When Mo3Te8W (#44) is calculated with rVV10, the formation energy from the elements is -0.13 eV/atom.
When bismuth oxybromide (#129) (constrained to the BiOCl lattice) is calculated with PBE+D3(BJ), the static k value is 30.3.
When L21 Fe2SnTi is calculated with r2SCAN, the calculated bandgap energy is 0.40 eV.
When AlGaO6Sc2 (#187) (at p = 12 GPa) is calculated with RPBE, the CBM effective mass is 0.62 mₑ.
We ran r2SCAN on MnO4TlY (#129) and found that its magnetic moment is 0.43 μ_B/atom.
When S3SeSn2 (#6) ((100) in-plane biaxial strain of +3%, no out-of-plane cell relaxation) is calculated with PBE+D3 (remark: doubtful), the CBM effective mass is 0.38 mₑ.
We ran LAK on Al2BiLaO6 (#132) (remark: doubtful: it includes the strain energy of another functional's geometry) and found that its configurational energy (I-42m ordering taken as zero) is 2.488 meV/atom.
When Al2CrMn (#225) (constrained to the MnCrGa2 lattice) is calculated with MACE-MPA-0 (machine-learned potential), the min. optical phonon freq. at Γ (imag. as negative) is 130.1 cm-1.
When GeNbSiTa (#25) (at p = 1.5 GPa) is calculated with PBEsol, the largest Si–ligand distance in the first coordination shell is 3.196 Å and the (V − V0)/V0 is -0.844 %.
When Mg2Mn2O9Ta2 (#165) is calculated with PBE+U, the formation energy from the elements is -2.98 eV/atom.
We ran HSE06@PBE on Ge6Si5Sn (#8) and found that its calculated minimum direct energy gap is 0.855 eV.
We ran PBEsol on AlGa2InS6 (#8) and found that its mean first-shell distance at the S site is 2.374 Å.
We ran PBE on AlCo2CuO4 (#12) ((001) in-plane biaxial strain of +1.5%, no out-of-plane cell relaxation) and found that its density of states N(E) averaged over approximately EF ± 0.2 eV is 0.358 states/eV per atom, its E(ε) − E(0) is 6.430 meV/atom and its average in-plane normal stress (+ tensile, − compressive) is 6.252 GPa.
When C40 vanadium disilicide is calculated with WC, the density of states N(E) averaged over approximately EF ± 0.2 eV is 0.579 states/eV per atom.
We ran LDA on Ti2SiGe (Pmmm) and found that its volume per atom is 14.5 Å^3/atom.
Measurements on unstrained Mo2FeB2 (P4/mbm) find a volume of 10.60 Å³/atom (diffraction). When molybdenum iron boride (#127) (uniaxially strained by -1% along [100]) is calculated with SevenNet-0 (machine-learned potential), the volume per atom is 10.5 Å^3/atom.
When AlNbO6Pb2 (#123) is calculated with PBE, the min. optical phonon freq. at Γ (imag. as negative) is -114.3 cm-1.
We ran PBE0@PBE on zirconium tetraiodide (#15) and found that its calculated minimum direct energy gap is 3.591 eV.
We ran AM05 on GeHfO7Y2 (#8) and found that its calculated minimum direct energy gap is 2.029 eV.
We ran PBEsol on Ge5Si (#156) (+2% equibiaxial strain in (0001)) (remark: without LO-TO splitting) and found that its ω_max(Γ) is 381 cm-1.
As measured, unstrained TiSe (NiAs type, P63/mmc) has a = 3.572, c = 6.205 Å. We ran PBEsol on titanium monoselenide (#194) (+2.4% equibiaxial strain in (0001)) and found that its lattice parameter a is 3.438 Å, its unit-cell parameter c is 6.635 Å, its density is 6.202 g cm⁻³, its average nearest-neighbor distance is 2.587 Å, its minimum distance from Ti to its nearest neighbors is 2.587 Å and its largest Ti–ligand distance in the first coordination shell is 2.587 Å.
We ran LDA on orthorhombic iron disulfide (uniaxial strain ∥ [001]: +1.6%, transverse dimensions constant) and found that its E(ε) − E(0) is 3.400 meV/atom and its σ (uniaxial, tension positive) is 5.506 GPa.
We ran r2SCAN on B6Mo5 (#65) (+3% equibiaxial strain in (010)) and found that its density of states N(E) averaged over approximately EF ± 0.4 eV is 0.424 states/eV per atom, its E(ε) − E(0) is 31.59 meV/atom and its average in-plane normal stress (+ tensile, − compressive) is 16.16 GPa.
When Mn2STe (#6) is calculated with PBEsol, the b is 4.040 Å, the unit-cell parameter c is 6.875 Å, the density is 5.130 g cm⁻³, the average nearest-neighbor distance is 2.370 Å, the β angle of the conventional unit cell is 104.6 ° and the minimum distance from Mn to its nearest neighbors is 2.269 Å.
When ZrSnSe4 (P2/m) (at 4 GPa) is calculated with PBE+D3(BJ), the volume per atom is 23.1 Å^3/atom.
We ran r2SCAN on HfZrSe4 (R-3m) and found that its density is 7.275 g cm⁻³, its average nearest-neighbor distance is 2.668 Å, its lattice parameter a is 4.994 Å, its unit-cell parameter c is 18.56 Å and its mean bond length between the Se site and its 4 nearest neighbours is 2.853 Å.
We ran PBE on PbSnO2 (R3m) (-3% biaxial strain in the (0001) plane) and found that its volume per atom is 18.4 Å^3/atom.
We ran PBE+U on AsAuEu2P (#36) and found that its formation energy from the elements is -0.89 eV/atom.
When half-Heusler PtSnTh is calculated with PBEsol (remark: doubtful), the static k value is 27.8.
We ran PET-OMat-S (machine-learned potential) on Ga2AlSb3 (Imm2) and found that its min. optical phonon freq. at Γ (imag. as negative) is 59.48 cm-1.
We ran PBE+U on CuF8FeRb4 (#140) and found that its volume per atom is 18.2 Å^3/atom.
When half-Heusler PdSbSc (#216) is calculated with PBE, the calculated minimum direct energy gap is 1.116 eV.